First-principles data

We ran HSE03 on Al1 Y1 (Pm3̄m) and found that its theoretical electronic band gap is 0.00 eV.

When the (112̄0) face of Bi1 Ga4 In1 (P6/mmm) (9.5 Å film) is calculated with HSE, the theoretical electronic band gap is 0.00 eV.

We ran GGA-PBEsol on the (112̄0) face of Al1 As3 Ga3 P1 (P3m1) (4.0 Å film) and found that its theoretical electronic band gap is 1.85 eV.

We ran PBEsol+DMFT on the (001) face of As1 Ni1 Ti1 (Pnma) (10.6 Å film) and found that its theoretical electronic band gap is 0.00 eV.

When Cu2 Rb2 S4 Zr1 (C2/m) is calculated with r²SCAN, the theoretical electronic band gap is 0.16 eV.

When the (001) surface of Ta2RuSi2 (C2/m) (7.9 Å film) is calculated with HSE, the theoretical electronic band gap is 0.00 eV.

When the (11-20) surface of Mg2Pb3S3Se2 (R-3m) (6.0 Å film) is calculated with HSE, the theoretical electronic band gap is 0.82 eV.

When the (112̄0) face of Al1 Ga2 In1 O6 (R3̄) (7.8 Å film) is calculated with HSE, the theoretical electronic band gap is 3.78 eV.

We ran rev-vdW-DF2 on a nanosheet of S1 Sb2 Te2 (P2/m) (3 layers) and found that its theoretical electronic band gap is 0.24 eV.

We ran r²SCAN on a (100) film of TiPd (about 11 Å thick, with Pt for the outermost Pd) and found that its theoretical electronic band gap is 0.00 eV.

We ran AM05 on the (110) face of cubic Rb₃Bi (6.3 Å film) and found that its theoretical electronic band gap is 0.33 eV.

When the (100) face of Pd5 Se1 (C2/m) (3.8 Å film) is calculated with DFT-LDA, the theoretical electronic band gap is 0.00 eV.

When SrCaAuAl (Amm2) is calculated with GAM, the theoretical electronic band gap is 0.00 eV.

When the (010) surface of BiSeI (Pnma) (6.3 Å film) is calculated with GGA-PBEsol, the theoretical electronic band gap is 1.26 eV. Experiment gives bulk BiSeI (Pnma) an optical gap of 1.3 eV (light polarised E parallel to c).

We ran SCAN+rVV10 on Pt2 Sc1 Zn1 (I4̄m2) and found that its theoretical electronic band gap is 0.00 eV.

We ran HSE on the (112̄0) face of La4 S1 Te3 (R3̄m) (6.5 Å film) and found that its theoretical electronic band gap is 0.00 eV.

We ran r²SCAN on TaMoSi (Ima2) and found that its theoretical electronic band gap is 0.00 eV.

We ran HSE12 on the (001) face of Cr1 Ge2 Li1 O6 (C2/c) (10.2 Å film) and found that its theoretical electronic band gap is 3.49 eV.

When Co1 Ir1 Mn2 Rh2 Si2 (P4̄m2) is calculated with HSE, the theoretical electronic band gap is 0.00 eV.

We ran rVV10 on ZrSe2Br2 (P-1) and found that its theoretical electronic band gap is 1.14 eV.

We ran r²SCAN on B1 Hf2 N1 (P2₁/m) and found that its theoretical electronic band gap is 0.00 eV.

We ran r²SCAN+rVV10 on the (110) surface of LaYAl2 (P4/mmm) (15.5 Å film) and found that its theoretical electronic band gap is 0.00 eV.

We ran rev-vdW-DF2 on the (110) surface of HfTa3WC5 (I4mm) (4.5 Å film) and found that its theoretical electronic band gap is 0.00 eV.

When a (110) surface slab of Ca1 Hg1 (about 10 Å thick) is calculated with r²SCAN, the theoretical electronic band gap is 0.00 eV.

We ran HSE on the (010) surface of GeO2 (Cc) (13.4 Å film) (remark: doubtful: the cells may differ in a second way, such as a distortion that only some of them made, so their differences needn't come from the stated change) and found that its theoretical electronic band gap is 4.18 eV. In experiments on bulk GeO2 (rutile, P42/mnm), the band gap is 4.68 eV (10 K, optical absorption).

We ran HSE on the (010) face of Al1 As1 Ga2 Se3 (Cm) (9.7 Å film) (remark: doubtful: the cell's symmetry or starting geometry may have kept it from a lower structure) and found that its theoretical electronic band gap is 1.93 eV.

When LiYS2 (I41/amd) is calculated with EV93, the theoretical electronic band gap is 2.45 eV.

When Al7 Ti3 (C2/m) is calculated with r²SCAN, the theoretical electronic band gap is 0.00 eV.

When a (110) surface slab of Mg2 Mn1 S6 Sc2 (about 10 Å thick (on the ordered crystal's own axes), with Te for the outermost S) is calculated with HISS, the theoretical electronic band gap is 2.51 eV.

When Hf2ZrCN2 (Immm) is calculated with r²SCAN+SOC, the theoretical electronic band gap is 0.00 eV.

When the (110) face of C1 F1 La1 N2 (P2₁/m) (6.3 Å film) is calculated with GGA-PBEsol (remark: doubtful: the cells may differ in a second way, such as a distortion that only some of them made, so their differences needn't come from the stated change), the theoretical electronic band gap is 3.42 eV.

We ran HSE on the (010) face of Ag1 Al3 Ti2 (Cmmm) (18.6 Å film) and found that its theoretical electronic band gap is 0.00 eV.